Calculations on monoclinic CaAs₂ (space group #11) with r2SCAN+rVV10 yield an elastic shear modulus of 34 GPa and a Young's modulus (Y) of 84 GPa.
Calculations on a (10-14)-oriented surface of rhombohedral Sr₂NF (space group #166) with band alignment in G0W0 (on r2SCAN's bands) (remark: about 0.6 eV more on a face of like energy) yield a G₀W₀ ionisation potential (IP) of 3.54 eV and a G0W0 electron affinity of the most stable surface of 0.58 eV.
With PBEsol, we obtain for tetragonal RbAg₂Se₂ (space group #123) a bulk modulus B0 of 31 GPa.
Calculations on the (023) surface of Cr3O5 (space group Cmcm) with r2SCAN+rVV10 yield a γ_surf of 1.4 J/m2.
With r²SCAN, we obtain for rhombohedral ordered In₁.₅Ga₀.₅O₃ (space group #148) a formation energy from the elements of -1.9 eV per atom.
Calculations on orthorhombic CsCuHfS₃ (space group #63) with r2SCAN+rVV10 yield a ρ_calc of 5.61 g/cm³, a ΔE vs. competing phases of -103 meV/atom and a cohesive energy of the solid of 4.98 eV per atom.
With HSE06, we obtain for ErVO4 (space group I41/a) (remark: 4f levels left out) a calculated energy gap of 4.3 eV.
With r²SCAN, we obtain for TaVB2 (space group Cmcm) a ρ_calc of 10.40 g/cm³, a ΔE vs. competing phases of 7 meV/atom, a cohesive energy of the solid of 7.15 eV per atom and a N(EF) of 0.24 per eV per atom.
With r2SCAN+rVV10, we obtain for the (101) surface of Tl2ZnCl4 (space group Pnma) a γ_surf of 0.2 J/m2.
With r²SCAN, we obtain for tetragonal NaNi₂Si₂ (space group #139) a ρ_calc of 4.50 g/cm³, a cohesive energy of the solid of 4.24 eV per atom and a N(EF) of 0.501 per eV per atom.
Calculations on a (001)-oriented surface of monoclinic Ti₂MoTe₂S₄ (space group #11) with r2SCAN+rVV10 yield an electron work function of 5.8 eV.
With RPBE, we obtain for a (001)-oriented surface of monoclinic YNi₃Zn₉ (space group #12) a RPBE adsorption energy of H of -0.20 eV, an E_ads of CH₃ (RPBE) of 0.68 eV and a ΔE_H* − ΔE_CH₃* from RPBE of -0.89 eV.
Calculations on inverse Heusler Mn₂NiSn with r²SCAN yield a ρ_calc of 8.04 g/cm³, a ΔE vs. competing phases of 58 meV/atom, a cohesive energy of the solid of 3.71 eV per atom and a N(EF) of 0.57 per eV per atom.
Calculations on CaLaLuHfO6 (space group Pc) with r²SCAN yield a formation energy from the elements of -3.7 eV per atom.
Calculations on monoclinic Sr₃BrCl₅ (space group #12) with r2SCAN+rVV10 yield a ρ_calc of 2.84 g/cm³, a ΔE vs. competing phases of 92 meV/atom and a cohesive energy of the solid of 4.29 eV per atom.
Calculations on a hydrogen interstitial in cubic SnS (space group #198) with the study of a defect in HSE06 (with r2SCAN+rVV10's lattice and size correction) yield a donor level below the CBM (HSE06) of 0.86 eV, a HSE06 defect acceptor level above the VBM of 1.27 eV, a deepest defect energy level above the VBM or below the CBM, whichever is closer (DFT-HSE06) of 0.86 eV and a H⁺ interstitial formation energy at the valence band edge with respect to gas-phase H₂ (HSE06 hybrid functional) of 0.39 eV.
With r²SCAN, we obtain for a (110)-oriented surface of orthorhombic LaWN₃ (space group #33) (remark: may be polar) a γ_surf of 1.6 J/m2.
Calculations on the (112) surface of ZrPtSi (space group Pnma) with r²SCAN yield a γ_surf of 2.0 J/m2.
Calculations on monoclinic ordered Sn₀.₁Si₀.₉ (space group #4) with r²SCAN yield an average volume per atom of 21 Å3/atom.
With r2SCAN+rVV10, we obtain for monoclinic In₄SbAsP₂ (space group #5) an average volume per atom of 28 Å3/atom.
With r²SCAN, we obtain for trigonal Sc₇Hg₄B₁₂ (space group #164) a ρ_calc of 7.10 g/cm³, a ΔE vs. competing phases of 26 meV/atom, a cohesive energy of the solid of 5.26 eV per atom and a N(EF) of 0.35 per eV per atom.
With r2SCAN+rVV10, we obtain for ε-Cu3Sn (space group Pmmn) a net spin moment of 0.0 μ_B/atom.
In experiments on Bi2O3 (P-421c), the band gap is 2.58 eV (β, tetragonal) and the density is 9.14 g/cm³ (β, tetragonal). Calculations on beta-Bi₂O₃ with r2SCANh yield a calculated smallest direct gap of 2.79 eV, a ρ_calc of 8.95 g/cm³ and a ΔE vs. competing phases of 8 meV/atom.
In experiments on ScPt3 (Pm-3m), the volume is 15.50 Å³/atom (diffraction). Calculations on rhombohedral ScPt₃ (space group #166) with r²SCAN yield an average volume per atom of 16 Å3/atom.